First-principles data

Task: estimate the hybrid DFT (HSE06) result for MgBeZn2Se4 (space group R3m) (on the lattice of MgBeZn2S4).
Answer: mean distance to the nearest neighbour 2.276 Å and mean distance from the Se site to its 4 nearest neighbours 2.322 Å

Task: estimate the r2SCAN+D3(BJ) result for CdAl4As4Se (space group R3m, no. 160).
Answer: mean electronic relative permittivity 7.936, long-wavelength refractive index (mean over directions) 2.817 and birefringence (extraordinary less ordinary index) 0.049

Task: estimate the DFT (r2SCAN) result for MoSnO4 (space group P213, no. 198) (-1.5% (001) biaxial strain).
Answer: static dielectric constant 16.8

Q: What does rVV10 give for Sr2Fe2OSe2F2 (space group I4/mmm, no. 139) (pressurized to 8 GPa)?
A: The density of states within about 0.2 eV of the Fermi level is 0.518 states/eV per atom, the spin polarisation near the Fermi level is 6.32 % and the largest spin moment on one atom is 3.002 μB.

Q: What does optB88-vdW give for TaPtAl (space group F-43m)?
A: The volume is 18.6 Å³ per atom.

Task: estimate the DFT (r2SCAN) result for TiNi2B2 (space group I4/mmm, no. 139).
Answer: volume 9.4 Å³ per atom

Q: What does PET-OMAD-S (machine-learned potential) give for HfSi (space group Cmcm, no. 63)?
A: The shear modulus (Hill average) is 79.80 GPa, the Young's modulus (Hill average) is 201.7 GPa, the Poisson's ratio (Hill average) is 0.264, the longitudinal speed of sound in a polycrystal is 4.924 km/s, the transverse speed of sound in a polycrystal is 2.788 km/s and the elastic Debye temperature is 361.1 K.

Q: What does DFT (r2SCAN) give for Li2Cu2TiS4 (space group I-42m, no. 121)?
A: The formation energy is -1.18 eV per atom.

Task: estimate the PET-OMat-S (machine-learned potential) result for AgLi2PS4 (space group I-42m, no. 121) (shear strain of +2.25% between the [100] and [001] directions) (remark: without LO-TO splitting).
Answer: highest zone-center phonon frequency 510 cm⁻¹

Task: estimate the mBEEF result for Hg2GeSiBi4 (space group I-4, no. 82).
Answer: density of states within about 0.2 eV of the Fermi level 0.146 states/eV per atom

Task: estimate the DFT (r2SCAN) result for Na2Bi2O2SSe (space group P4mm, no. 99) (-1.5% uniaxial deformation along [001]).
Answer: volume 19.0 Å³ per atom

When As (R-3m) is measured, the volume is 21.53 Å³/atom (diffraction).
Q: What does DFT-LDA give for As (space group C2/m, no. 12)?
A: The volume is 20.5 Å³ per atom.